Calculated properties

DFT-r2SCAN gives Ni2YbP2 (I4/mmm) a lattice constant a of 3.834 Å, a lattice constant c of 9.327 Å, a density of 8.535 g/cm³, a mean distance to the nearest neighbour of 2.393 Å and a shortest distance between two atoms of 2.256 Å. When Ni2YbP2 (I4/mmm) is measured, a = 3.833, c = 9.325 Å.
DFT-HSE06 gives MgZrIn6 (P4/mmm) a density of states within about 0.4 eV of the Fermi level of 0.388 states/eV per atom.
GAM predicts that a Hf_La center (site 1 of 2) in Pd12TiLa3 (P4/mmm) (1 in every 6 substituted) has a density of states within about 0.4 eV of the Fermi level of 0.273 states/eV per atom.
DFT-PBEsol gives a neutral C vacancy in TaAl2C2 (P63/mmc) (40-atom cell) (remark: doubtful: the average over energy may be far from the value at the Fermi level itself, and can even change the other way) a density of states within about 0.4 eV of the Fermi level of 0.250 states/eV per atom.
HSE06+D3(BJ) predicts that TaZr2Se2S3Te (Cm) has an energy of formation of -1.37 eV/atom.
Stillinger-Weber (force field) gives CdZn2SSe2 (Cm) a volume of 23.5 Å³/atom.
mBEEF gives a (11-20) slab of CoLa2Ba (P-3m1) (8.1 Å thin film) a density of states within about 0.2 eV of the Fermi level of 1.181 states/eV per atom.
DFT-r2SCAN predicts that the (001) surface of monoclinic GeO2 (P21/c) (9.6 Å film) has an ionization energy of 7.95 eV.
DFT-HSE06 gives a (101) slab of AlCu4Sc5 (P4/mmm) (12.6 Å thin film) a calculated band gap of 0.00 eV.
DFT-PBEsol gives the (100) surface of CoAgCu (C2/m) (11.9 Å film) a surface energy of 1.75 J/m2.
HISS gives a (001) slab of Mo6WTa5 (Immm) (6.8 Å thin film) (remark: doubtful: it includes the strain energy of another functional's geometry) a surface energy of 3.38 J/m2.
PBEsol+DMFT gives substitutional vanadium on the Zr site (site 1 of 2) in AlInZr2 (I-4m2) (1 in every 18 substituted) a largest lasting moment of a d shell in the paramagnet of 0.790 μB and a largest instantaneous moment of a d shell of 2.206 μB.